DFT results

We ran r2SCAN on Hf3KTe6 (C2/m) and found that its atomic volume is 37.0 Å3/atom.
We ran r2SCAN+U on CoCu2O5Si (C2/m) and found that its atomic volume is 11.4 Å3/atom.
When Hg3Mg2Pd7 (I4/mmm) is calculated with r2SCAN, the atomic volume is 16.4 Å3/atom.
When InSbSe (Pnma) is calculated with r2SCAN+rVV10, the atomic volume is 31.4 Å3/atom.
When Cs2O3Te (P321) is calculated with r2SCAN+rVV10, the atomic volume is 25.6 Å3/atom.
When Cu2O7Sr4 (P21/c) is calculated with r2SCAN, the atomic volume is 13.8 Å3/atom.
We ran r2SCAN+U on Ba3Mn2O9Ti (R-3m) and found that its atomic volume is 13.3 Å3/atom.
When CoFeSn2 (P2/m) is calculated with PBEsol, the atomic volume is 16.8 Å3/atom.
We ran r2SCAN on CoMnO3 (R-3) and found that its atomic volume is 9.5 Å3/atom.
We ran r2SCAN on B19 CdMg and found that its atomic volume is 20.8 Å3/atom. Experiment gives it a volume of 21.31 Å³/atom (diffraction).
We ran r2SCAN+rVV10 on Ge2Te3 (C2/m) and found that its atomic volume is 35.3 Å3/atom.
We ran r2SCAN+rVV10 on CuGeInS4 (I-4) and found that its atomic volume is 21.9 Å3/atom.
When CaP2Si (I-42d) is calculated with r2SCAN+rVV10, the atomic volume is 21.3 Å3/atom.
We ran r2SCAN on Pr3Hg8 (R-3m) and found that its atomic volume is 25.2 Å3/atom.
When MgGa2GeN4 (I-4) is calculated with r2SCAN, the atomic volume is 11.5 Å3/atom.
When CuFeO3 (R-3) is calculated with PBE0, the atomic volume is 9.7 Å3/atom.
We ran r2SCAN+rVV10 on Lu3ZrO (Pm-3m) and found that its atomic volume is 21.0 Å3/atom.
We ran r2SCAN on O12Ra4TiZr3 (P4/mmm) and found that its atomic volume is 14.8 Å3/atom.
When PbSe2Sn (R-3m) is calculated with r2SCAN+rVV10, the atomic volume is 27.9 Å3/atom.
We ran PBEsol on GeS2Sc3 (Immm) and found that its atomic volume is 18.1 Å3/atom.
We ran r2SCAN on RaSr2MgSi2O8 (P-3m1) and found that its atomic volume is 13.4 Å3/atom.
When Ag2BeSiTe4 (I-4) is calculated with HSE06+D3, the atomic volume is 26.5 Å3/atom.
We ran r2SCAN+rVV10 on SbSn4Te3 (R-3m) and found that its atomic volume is 30.6 Å3/atom.
When Mn2O8Sn3 (C2/m) is calculated with r2SCAN+U, the atomic volume is 13.0 Å3/atom.
We ran r2SCAN+rVV10 on Cu2In2La (P21/m) (spin-unpolarized) and found that its atomic volume is 21.2 Å3/atom.
We ran r2SCAN+U on GeO4V (I41md) and found that its atomic volume is 9.6 Å3/atom.
When Li2O9W2Zn2 (P-3c1) is calculated with r2SCAN+rVV10, the atomic volume is 10.6 Å3/atom.
When CsHS (I4/m) is calculated with r2SCAN, the atomic volume is 26.3 Å3/atom.
We ran r2SCAN on Ag8Cu (I4/mmm) and found that its atomic volume is 16.6 Å3/atom.
We ran r2SCAN on NbOSc3 (Pm-3m) and found that its atomic volume is 17.4 Å3/atom.
We ran r2SCAN on Ge3SbV12 (Pmmm) and found that its atomic volume is 13.7 Å3/atom.
When GdI6K3 (P21/c) is calculated with r2SCAN, the atomic volume is 44.9 Å3/atom.